Calculated properties

In the lab, ZrS3 (P21/m) shows a hole mass of 0.49 m_e (along a, nano-ARPES).
Task: estimate the r2SCAN+rVV10 result for zirconium trisulphide (P21/m).
Answer: density-of-states mass of the electrons 1.30 mₑ, electron mass in the lightest direction 0.38 mₑ, electron mass in the heaviest direction 6.59 mₑ, electrons' distance to the next band at their edge 0.58 eV, density-of-states mass of the holes 2.20 mₑ and hole mass in the lightest direction 0.46 mₑ

Task: estimate the r2SCAN+rVV10 result for CuYTe2 (P3m1).
Answer: density-of-states mass of the electrons 1.57 mₑ, electron mass in the lightest direction 0.44 mₑ, electron mass in the heaviest direction 1.08 mₑ, electrons' distance to the next band at their edge 1.88 eV, density-of-states mass of the holes 0.93 mₑ and hole mass in the lightest direction 0.29 mₑ

Q: What does r2SCAN+rVV10 give for NbO2Br (P4/nmm)?
A: The density-of-states mass of the electrons is 1.23 mₑ, the electron mass in the lightest direction is 0.29 mₑ, the electrons' distance to the next band at their edge is 0.64 eV, the density-of-states mass of the holes is 3.75 mₑ, the hole mass in the lightest direction is 1.02 mₑ and the holes' distance to the next band at their edge is 1.31 eV.

Q: What does DFT-r2SCAN give for Cs2SbI5 (P4/mmm)?
A: The density-of-states mass of the electrons is 0.795 mₑ, the electron mass in the lightest direction is 0.041 mₑ, the electron mass in the heaviest direction is 4.666 mₑ, the electrons' distance to the next band at their edge is 2.32 eV, the density-of-states mass of the holes is 0.395 mₑ and the hole mass in the lightest direction is 0.082 mₑ.